Calculated properties

Crystal & Space group & Method & ΔEf [eV per atom] & expt. \\
\hline
Ni2CuH3 & I4/mmm & r2SCAN & 0.1 & - \\
Cs2NaTlF6 & Fm-3m & r2SCAN+rVV10 & -2.7 & - \\
Mg2Rh2Hg & Cmcm & r2SCAN & -0.3 & - \\
Sn2GeO6 & P-42_1m & r2SCAN & -1.8 & - \\
Sr3La4Ge13 & Cmcm & PBEsol & -0.7 & - \\
Li2TiTaAl4 & P4/mmm & r2SCAN & -0.3 & - \\
BaSrIr & P21/m & vdW-DF-cx & -0.1 & - \\
LiTaO2 & P63/mmc & r2SCAN+rVV10 & -2.6 & - \\
SrLa3Al4O12 & P4/mmm & r2SCAN & -3.4 & - \\
Ti2AgC & P-3m1 & r2SCAN & -0.5 & - \\
Rb4NiPtAs4 & C2/m & HSE06 & -0.6 & - \\
Ca2Co3O8 & P2/c & r2SCAN+U & -1.7 & - \\
ZrGeO3 & P2_1/c & r2SCAN & -2.7 & - \\
Mg4MnO5 & I4/m & r2SCAN+rVV10 & -2.8 & - \\
Ba24N7HF24 & Cm & r2SCANh & -2.9 & - \\
half-Heusler ZrPtSn & - & r2SCAN & -1.2 & - \\
BaI2 & P4_2/mnm & HSE06 & -2.0 & BaI2 (Pnma): formation enthalpy -605.5 kJ/mol (298.15 K, solution calorimetry) \\
SrCaHg2O4 & R-3m & r2SCAN & -1.9 & - \\
NaTi7V7O24(SO4) & P1 & r2SCAN+U & -2.7 & - \\
Ta3Si2B4 & Immm & r2SCAN & -0.6 & - \\
TaGaAs & C2/m & r2SCAN & -0.3 & - \\
CsGa3Th3Te3 & P-31m & r2SCAN & -1.1 & - \\
Cu12Hg5BeIn12S30 & P1 & r2SCANh & -0.6 & - \\
ScFe2 & Fd-3m & PBEsol & -0.3 & - \\